Computed values

When Ge3Si3N8 (Imm2) (-2% biaxial strain in the (001) plane) is calculated with GLLB-SC, the hole conductivity effective mass (directional harmonic mean) is 1.087 m0.
We ran WC on monoclinic GeSnCl4 (C2/m) and found that its CBM effective mass is 0.57 m0.
When orthorhombic W2Si3 (Fmmm) is calculated with WC, the density of states within about 0.2 eV of the Fermi energy is 0.500 states/eV per atom.
When NiMgZn2 (P4/mmm) is calculated with PBE (remark: doubtful), the average v_F is 6.983 10⁵ m/s.
When monoclinic Ge2STe (Cm) (-1% biaxial strain in the (001) plane) is calculated with r2SCAN, the cell volume per atom is 24.5 Å^3/atom.
In experiments on MgZnO2 (alloy, P63mc), the band gap is 4.5 eV (film). We ran HSE06@PBE on monoclinic MgZnO2 (Cm) (+3% biaxial strain in the (001) plane) and found that its calculated lowest direct bandgap is 3.520 eV.
Experimentally, Si3N4 (Fd-3m) has a formation enthalpy of -776 kJ/mol (powder, oxide melt drop solution calorimetry). We ran PBE+D3(BJ) on cubic trisilicon tetranitride (remark: doubtful: it includes the strain energy of another functional's geometry) and found that its enthalpy of formation is -1.29 eV atom⁻¹.
We ran LDA on a sheet of germanium monophosphide (GeP) and found that its calculated energy band gap is 1.56 eV.
We ran PBEsol on HfTi2N3 (I4/mmm) and found that its cell volume per atom is 10.1 Å^3/atom.
When FeB-type TiSi (Pnma) is calculated with PBE, the density of states within about 0.4 eV of the Fermi energy is 0.399 states/eV per atom.
We ran r2SCAN on monoclinic aluminium trichloride (AlCl3) (C2/m) (at 1 GPa) and found that its calculated lowest direct bandgap is 5.813 eV.
When Li2TiSiO5 (P4/nmm) (-0.75% biaxial strain in the (001) plane) is calculated with PET-OMat-S (machine-learned potential), the strain energy is 0.833 meV per atom and the average in-plane stress (tensile positive) is -1.697 GPa.
We ran HSE06+D3(BJ) on a sheet of PbBi2Se4 and found that its calculated energy band gap is 1.31 eV.
Experiment gives LaLuO3 (Pnma) an optical gap of 5.6 eV (at an unstated temperature, on a single crystal). We ran LDA on trigonal lanthanum lutetium oxide (LaLuO3) (P3m1) (-0.75% uniaxial strain along [11-20]) and found that its calculated lowest direct bandgap is 4.299 eV.
When ZrTaN2 (P-3m1) is calculated with PBE, the density is 10.65 g/cc, the ⟨d_NN⟩ is 2.253 Å, the a is 3.033 Å, the c lattice constant is 5.878 Å and the mean bond length between the Zr site and its 6 nearest neighbours is 2.356 Å.
When Li7AgO4 (P-43m) is calculated with rSCAN, the cell volume per atom is 9.4 Å^3/atom.